Simulation summary

According to HSE06, the Co<sub>4</sub>Pt<sub>5</sub>Ni (110) surface (P4/mmm) (3.8 Å film) (remark: doubtful: the cells may be in different spin or electronic states, so their differences needn't come from the stated change) has an electron work function of 5.02 eV.

At the HSE06 level, the (100) surface of TiRh2Al (I4/mmm) (8.2 Å film) shows a calculated VBM–CBM gap of 0.00 eV.

According to PBEsol, MnB<sub>2</sub> (P6/mmm) (remark: not the ground state) has an average DOS within approximately ±0.4 eV of the Fermi level of 0.362 states/eV per atom, a spin polarisation near the Fermi level of -3.01 % and a largest local spin magnetic moment μ<sub>spin</sub> of 1.707 μB. Experiment gives it an ordered moment of 2.6 μB (powder, for Mn, neutron diffraction).

According to DD-r2SCANH, oxygen-site phosphorus (P<sub>O</sub>) (6-fold site) in Ca<sub>2</sub>Ga<sub>2</sub>O<sub>5</sub> (Ima2) (1 in 20) has a calculated maximum bandgap in the neighbourhood of the Fermi energy of 3.217 eV, a calculated energy separation between the highest filled and lowest empty states of 3.217 eV, a total spin moment m<sub>s</sub> of the cell of 1 μB and a largest local spin magnetic moment μ<sub>spin</sub> of 0.404 μB.